LDA predicts that an indium atom occupying a lanthanum lattice site (In_La) (site 1 of 4) in H-type La2Si2O7 (1 in every 8 substituted) has a calculated widest gap near the Fermi level of 3.421 eV and a calculated gap between filled and empty levels of 3.421 eV.

Experimentally, undoped NaTePO5 (P-1) has a band gap of 3.83 eV (powder, 298 K, UV-vis-NIR diffuse reflectance). r2SCAN0 predicts that F substituting for O (site 5 of 5) in NaTePO5 [P-1] (1 in 20) (remark: doubtful) has a calculated widest gap near the Fermi level of 2.665 eV.